Sc2GaN3 (P-3m1) (-0.8% uniaxial strain along [11-20]) was studied in PBEsol, where its a equals 3.129 Å, its lattice constant c equals 7.513 Å, its ρ equals 5.287 g/cm^3, its average nearest-neighbour interatomic distance equals 2.174 Å, its shortest N–neighbor distance in the first coordination shell equals 2.142 Å and its distance from nitrogen to the furthest atom in its first coordination sphere equals 2.233 Å.

Within r2SCAN, trigonal SnCuAg₂ (P3m1, trigonal) is found to have an a of 3.066 Å, a lattice constant c of 8.905 Å, a ρ of 9.115 g/cm^3 and an average nearest-neighbour interatomic distance of 2.746 Å.

Within PBEsol, rock-salt YSe (Fm-3m) (at 2 GPa) is found to have an a of 5.650 Å, a ρ of 6.181 g/cm^3, an average nearest-neighbour interatomic distance of 2.825 Å, a shortest Se–neighbor distance in the first coordination shell of 2.825 Å, a distance from selenium to the furthest atom in its first coordination sphere of 2.825 Å and a volumetric change of -2.167 %. As measured, YSe (NaCl type, Fm-3m) at ambient pressure has a = 5.711 Å (298 K).

rhombohedral Sn₂Ge₂SSe₃ (R-3m, rhombohedral) (+2.4% biaxial strain in the (0001) plane) was studied in PBEsol, where its a equals 4.110 Å, its lattice constant c equals 38.78 Å, its ρ equals 5.721 g/cm^3, its average nearest-neighbour interatomic distance equals 2.848 Å, its shortest Se–neighbor distance in the first coordination shell equals 2.827 Å and its distance from selenium to the furthest atom in its first coordination sphere equals 2.961 Å.

Within PBEsol, orthorhombic GaInN₂ (Pmc2₁, orthorhombic) (-1.5% uniaxial strain along [010]) is found to have an a of 3.357 Å, a b lattice parameter of 5.756 Å, a lattice constant c of 5.468 Å, a ρ of 6.680 g/cm^3, an average nearest-neighbour interatomic distance of 1.994 Å and a shortest N–neighbor distance in the first coordination shell of 1.934 Å.

Al7As4Sb3 (R3m) (-3% biaxial strain in the (0001) plane) was studied in PBE, where its a equals 4.079 Å, its lattice constant c equals 73.34 Å, its ρ equals 4.024 g/cm^3, its average nearest-neighbour interatomic distance equals 2.515 Å, its shortest Al–neighbor distance in the first coordination shell equals 2.478 Å and its distance from aluminum to the furthest atom in its first coordination sphere equals 2.680 Å.

monoclinic Fe₂Mn₂Bi₂O₉ (P2₁/c, monoclinic) was studied in PBE+U, where its a equals 5.984 Å, its b lattice parameter equals 8.885 Å, its lattice constant c equals 8.158 Å and its angle β between the conventional lattice vectors a and c equals 90.30 °.

ScCuMn2S4 (P4/mmm) was studied in PBE, where its a equals 4.386 Å, its lattice constant c equals 6.708 Å, its ρ equals 4.461 g/cm^3, its average nearest-neighbour interatomic distance equals 2.347 Å, its shortest Sc–neighbor distance in the first coordination shell equals 2.761 Å and its distance from scandium to the furthest atom in its first coordination sphere equals 2.761 Å.

orthorhombic Co₄Ba₂P₃As (Amm2, orthorhombic) was studied in PBE, where its a equals 5.418 Å, its b lattice parameter equals 5.409 Å and its lattice constant c equals 12.55 Å.

Within PBE, orthorhombic nickel diantimonide (Pnnm, orthorhombic) (+2.4% biaxial strain in the (001) plane) is found to have an a of 5.346 Å, a b lattice parameter of 6.522 Å, a lattice constant c of 3.799 Å, a ρ of 7.577 g/cm^3, an average nearest-neighbour interatomic distance of 2.602 Å and a shortest Ni–neighbor distance in the first coordination shell of 2.602 Å. In experiments on NiSb2 (Pnnm), a = 5.184, b = 6.318, c = 3.481 Å (diffraction, on the paper's own axes). In experiments on unstrained NiSb2 (marcasite, Pnnm), the density is 7.984 g/cm³ (298 K).

Within PBE, Al3PAs2 (Imm2) (at 6 GPa) is found to have an a of 3.911 Å, a b lattice parameter of 11.72 Å, a lattice constant c of 5.521 Å, a ρ of 3.434 g/cm^3, an average nearest-neighbour interatomic distance of 2.365 Å and a shortest P–neighbor distance in the first coordination shell of 2.337 Å.

PtGeSb2Te5 (P3m1) (+1.5% biaxial strain in the (0001) plane) was studied in rev-vdW-DF2, where its a equals 4.223 Å, its lattice constant c equals 16.53 Å, its ρ equals 7.473 g/cm^3, its average nearest-neighbour interatomic distance equals 2.923 Å, its shortest Pt–neighbor distance in the first coordination shell equals 2.786 Å and its distance from platinum to the furthest atom in its first coordination sphere equals 2.797 Å.

HfVSe4 (Pc) was studied in PBEsol, where its a equals 6.263 Å, its b lattice parameter equals 6.252 Å, its lattice constant c equals 6.606 Å, its ρ equals 7.030 g/cm^3, its average nearest-neighbour interatomic distance equals 2.446 Å and its angle β between the conventional lattice vectors a and c equals 95.17 °.

cubic Rh₂LiAs (Fm-3m, cubic) (at 12 GPa) was studied in PBEsol, where its a equals 5.751 Å, its ρ equals 10.05 g/cm^3, its average nearest-neighbour interatomic distance equals 2.490 Å, its shortest As–neighbor distance in the first coordination shell equals 2.490 Å, its distance from arsenic to the furthest atom in its first coordination sphere equals 2.490 Å and its volumetric change equals -5.355 %.

Within rev-vdW-DF2, T-phase bismuth ferrite is found to have an a of 3.715 Å, a lattice constant c of 4.749 Å, a ρ of 7.926 g/cm^3, an average nearest-neighbour interatomic distance of 1.995 Å, a shortest O–neighbor distance in the first coordination shell of 1.854 Å and a distance from oxygen to the furthest atom in its first coordination sphere of 1.969 Å. As measured, BiFeO3 (R3c) has a density of 8.38 g/cm³ (bulk).

Within PBE, orthorhombic Fe₁₀V₂Nd (Immm, orthorhombic) is found to have an a of 4.673 Å, a b lattice parameter of 8.519 Å and a lattice constant c of 8.590 Å.

Hf3P2S3 (P-62m) was studied in PBEsol, where its a equals 7.023 Å, its lattice constant c equals 3.499 Å, its ρ equals 7.707 g/cm^3 and its average nearest-neighbour interatomic distance equals 2.537 Å.

orthorhombic germanium difluoride (P2₁2₁2₁, orthorhombic) (+0.5% biaxial strain in the (100) plane) was studied in rev-vdW-DF2, where its a equals 4.541 Å, its b lattice parameter equals 5.219 Å, its lattice constant c equals 7.997 Å, its ρ equals 3.877 g/cm^3, its average nearest-neighbour interatomic distance equals 1.907 Å and its shortest F–neighbor distance in the first coordination shell equals 1.900 Å. In the lab, GeF2 (P212121) shows a = 4.682, b = 5.158, c = 8.312 Å (diffraction, on the paper's own axes). In the lab, unstrained GeF2 (orthorhombic, P212121) shows a density of 3.64 g/cm³ (298 K).

monoclinic Ni₂NbSc (Pm, monoclinic) was studied in PBEsol, where its a equals 2.990 Å, its b lattice parameter equals 4.102 Å, its lattice constant c equals 5.027 Å, its ρ equals 7.190 g/cm^3, its average nearest-neighbour interatomic distance equals 2.590 Å and its angle β between the conventional lattice vectors a and c equals 107.0 °.

Within r2SCAN, hexagonal Al₅Co₂ (P6₃/mmc, hexagonal) is found to have an a of 7.605 Å, a lattice constant c of 7.513 Å, a ρ of 4.462 g/cm^3, an average nearest-neighbour interatomic distance of 2.366 Å, a shortest Co–neighbor distance in the first coordination shell of 2.322 Å and a distance from cobalt to the furthest atom in its first coordination sphere of 2.895 Å. In experiments on it, a = 7.68 Å (hP28) and the density is 4.329 g/cm³ (X-ray).

Within PBE+U, orthorhombic Ta₂FeRbO₇ (Pmc2₁, orthorhombic) is found to have an a of 11.08 Å, a b lattice parameter of 5.147 Å and a lattice constant c of 5.339 Å.

In4Sn (C2/m) (+1.5% biaxial strain in the (001) plane) was studied in PBE, where its a equals 5.705 Å, its b lattice parameter equals 3.594 Å, its lattice constant c equals 13.55 Å, its ρ equals 6.911 g/cm^3, its average nearest-neighbour interatomic distance equals 3.294 Å and its shortest In–neighbor distance in the first coordination shell equals 3.291 Å.

Within PBE+D3(BJ), 1T-tin diselenide (-0.75% uniaxial strain along [1-100]) is found to have an a of 3.821 Å, a lattice constant c of 6.028 Å, a ρ of 6.000 g/cm^3, an average nearest-neighbour interatomic distance of 2.722 Å, a shortest Se–neighbor distance in the first coordination shell of 2.722 Å and a distance from selenium to the furthest atom in its first coordination sphere of 2.731 Å. In the lab, unstrained SnSe2 (CdI2-type layered, P-3m1) shows a = 3.83 Å (single crystal, HRTEM). In the lab, unstrained SnSe2 (trigonal, P-3m1) shows a density of 6.01 g/cm³.

Within PBE, low quartz (silica) (-0.8% biaxial strain in the (0001) plane) is found to have an a of 4.989 Å, a lattice constant c of 5.526 Å, a ρ of 2.513 g/cm^3, an average nearest-neighbour interatomic distance of 1.625 Å, a shortest Si–neighbor distance in the first coordination shell of 1.625 Å and a distance from silicon to the furthest atom in its first coordination sphere of 1.628 Å. In the lab, unstrained SiO2 (α-quartz, P3221) shows a = 4.914, c = 5.405 Å. In the lab, unstrained SiO2 (β-quartz (low-temperature form, trigonal), P3121) shows a density of 2.65 g/cm³ (293 K).

Within PBEsol, rhombohedral Sn₂GeSi₂ (R3m, rhombohedral) is found to have an a of 4.194 Å, a lattice constant c of 51.43 Å, a ρ of 4.658 g/cm^3, an average nearest-neighbour interatomic distance of 2.531 Å, a shortest Ge–neighbor distance in the first coordination shell of 2.389 Å and a distance from germanium to the furthest atom in its first coordination sphere of 2.656 Å.

B1 iron(II) oxide was studied in LDA, where its a equals 4.176 Å, its ρ equals 6.552 g/cm^3, its average nearest-neighbour interatomic distance equals 2.088 Å, its shortest O–neighbor distance in the first coordination shell equals 2.088 Å and its distance from oxygen to the furthest atom in its first coordination sphere equals 2.088 Å. In experiments on FeO (Fm-3m), a = 4.31 Å (wüstite, rock-salt, non-stoichiometric, iron-deficient) and the density is 5700 kg/m³ (cubic, 298 K).

Within LDA, trigonal AlScYN₃ (P3m1, trigonal) is found to have an a of 3.157 Å, a lattice constant c of 7.651 Å, a ρ of 5.102 g/cm^3, an average nearest-neighbour interatomic distance of 2.194 Å, a shortest Y–neighbor distance in the first coordination shell of 2.326 Å and a distance from yttrium to the furthest atom in its first coordination sphere of 2.327 Å.

monoclinic MoNbTa₂C₄ (C2/m, monoclinic) (-1.5% biaxial strain in the (100) plane) was studied in PBEsol, where its a equals 10.46 Å, its b lattice parameter equals 3.071 Å, its lattice constant c equals 5.342 Å, its ρ equals 11.76 g/cm^3, its average nearest-neighbour interatomic distance equals 2.181 Å and its shortest Mo–neighbor distance in the first coordination shell equals 2.194 Å.

Within PBEsol, orthorhombic Sr₁₀Ge₃Si₃ (F222, orthorhombic) (-1.5% biaxial strain in the (100) plane) is found to have an a of 11.39 Å, a b lattice parameter of 11.16 Å, a lattice constant c of 15.44 Å, a ρ of 3.989 g/cm^3, an average nearest-neighbour interatomic distance of 3.059 Å and a shortest Sr–neighbor distance in the first coordination shell of 3.203 Å.

trigonal Al₂B₄N₅P (P3m1, trigonal) was studied in r2SCAN+D3(BJ), where its a equals 2.858 Å, its lattice constant c equals 20.57 Å, its ρ equals 2.261 g/cm^3, its average nearest-neighbour interatomic distance equals 1.660 Å, its shortest Al–neighbor distance in the first coordination shell equals 1.651 Å and its distance from aluminum to the furthest atom in its first coordination sphere equals 1.652 Å.

Within PBE+U, orthorhombic BiCrMg₂O₆ (Cmcm, orthorhombic) is found to have an a of 8.018 Å, a b lattice parameter of 12.55 Å and a lattice constant c of 5.461 Å.

Within PBE, rhombohedral Ga₂BiYO₆ (R3, rhombohedral) is found to have an a of 5.523 Å, a lattice constant c of 13.81 Å, a ρ of 7.284 g/cm^3 and an average nearest-neighbour interatomic distance of 2.044 Å.